Calculated properties

Q: What does r2SCAN give for Dy2NiCu2Si5 (space group P4mm)?
A: The enthalpy of formation is -0.6 eV per atom.

Q: What does our DFT code (PBEsol) give for HfO2: monoclinic HfO2 with 2 Ti and 2 H added, and 2 Hf removed, structure ecdf39?
A: The energy difference ΔE with respect to the starting configuration is -1.05 eV.

Task: estimate the r2SCAN result for PaTe (space group R-3m, #166).
Answer: largest local moment 1.58 μ_B, volume magnetization μ_0M 0.00 T, magnitude of the spin polarization at the Fermi level 0.0 % and ferromagnetic stabilization energy relative to the lowest competing magnetic order -87 meV per magnetic atom

Task: estimate the VASP (PBE) result for 20 µm of 4H-BP, doped to 3.7e15 cm⁻³ (remark: an upper limit).
Answer: log₁₀ of the tunnelling current density J_t at the breakdown voltage -20 A/cm²

Task: estimate the VASP (PBEsol with hybrid band edges) result for CuScO2 doped to 10^20.7 cm⁻³ with magnesium and grown in a hydrogen ambient (10^0 bar, 1100 °C, anion share 0.5, copper share 1) (remark: hydrogen from H2 or its compound with the anion, whichever gives it the lower chemical potential; in holes, at the solubility limit).
Answer: log10 of the doping limit per cubic centimeter 19.32

Task: estimate the r2SCAN+rVV10 result for AlThSiN (space group P4/nmm, #129).
Answer: ρ_calc 6.65 g/cm^3, cohesion energy 5.99 eV per atom and total DOS at the Fermi energy 0.079 per eV per atom

Task: estimate the r2SCAN result for Co2SmB2 (space group C2/c, #15).
Answer: ρ_calc 7.96 g/cm^3 and total DOS at the Fermi energy 0.532 per eV per atom

Task: estimate the r2SCAN result for Th21As4O36 (space group P-6, #174).
Answer: mean atomic volume 16 Å3/atom

Task: estimate the r2SCAN result for CdNa2S2 (space group Ibam, #72).
Answer: magnetic moment 0.0 Bohr magnetons per atom

Q: What does VASP (RPBE) give for Pd3Ag/Ag/Pd(111) at −2% strain, 20 °C?
A: The d-band center relative to the Fermi level is -1.44 eV, the minimum exchange energy with the second layer is 0.03 eV, the energy change upon adsorption of CO is -1.53 eV and the CO* coverage is 0.48 ML.

Task: estimate the r2SCAN result for Pb2S2O7 (space group Pm, #6).
Answer: mean atomic volume 15 Å3/atom

Task: estimate the r2SCAN+rVV10 result for RhSbF8 (space group P-1).
Answer: energy above the lowest-energy combination of other phases 17 meV atom⁻¹

Q: What does PBE+U give for platinum (100) coated with MgO, then NiO, then MgO at a strain of +2%?
A: The work function (WF) is 3.47 eV, the ordering energy E_order is 83.4 meV, the overlayer stress is -10.2 N/m and the work of separation is 0.760 J/m2.

Task: estimate the r2SCAN result for a (010)-oriented NiAc surface (space group Cmcm, #63) (remark: on (010), nearest to Ac and Ni).
Answer: r²SCAN co-adsorption energy of adjacent CH4 fragments -0.32 eV

Task: estimate the RPBE result for a (0001)-oriented Sr3Li2P2 surface (space group R-3m, #166).
Answer: RPBE E_ads(N2, molecular) -0.26 eV

Q: What does r2SCAN+rVV10 give for CdAl2O7B2 (space group R32, #155)?
A: The highest hole effective mass in any crystal direction is 12.31 m₀, the energy separation between the highest and second-highest valence bands at the VBM k-point is 0.02 eV, the smallest vertical gap to the next band up among states near the conduction band edge is 2.79 eV and the smallest energy separation to the next band among states near the valence band maximum is 0.00 eV.

Task: estimate the HSE06 result for Al2BeO4 (space group Pnma, #62).
Answer: calculated band gap 8.3 eV
As measured, it has a band gap of 9.0 eV (single crystal, 300 K, estimate from VUV reflection and luminescence excitation spectra).

Task: estimate the r2SCAN result for Zr2Ga3Sn (space group Pmma).
Answer: bulk modulus B 100 GPa

Q: What does r2SCAN+rVV10 give for a (010)-oriented CuYCaI6 surface (space group C2, #5)?
A: The surface formation energy is 0.2 J/m2.

Task: estimate the r2SCAN result for Ir3Zr5B (space group P63/mcm, #193) (spin-paired calculation).
Answer: calculated band gap 0.0 eV

Q: What does our DFT code (r2SCAN) give for WS2, doped with 10^20.7 cm⁻³ Nb, grown at 925 °C with anion share 0.7 and 10^−3.5 bar of hydrogen, annealed at 425 °C (remark: hydrogen from H2 or its compound with the anion, whichever gives it the lower chemical potential)?
A: The decimal logarithm of the hole number density per cubic centimetre is 20.70, the acceptor ionization energy is 0.110 eV and the solute supersaturation Δμ is 0.00131 eV.

Task: estimate the r2SCAN+rVV10 result for a (121)-oriented Au4Lu surface (space group I4/m, #87).
Answer: work function 4.5 eV

Task: estimate the DFT code (PBE-D4) result for Zn ZIF with F at position 2 and H at 4 and 5.
Answer: refraction index 1.292 and mass density (ρ) 0.963 g/cm^3

Task: estimate the r2SCAN result for Cu3Mg5Sb5 (space group I-4m2, #119).
Answer: ρ_calc 5.39 g/cm^3, energy above the lowest-energy combination of other phases 42 meV atom⁻¹, cohesion energy 2.85 eV per atom and total DOS at the Fermi energy 0.25 per eV per atom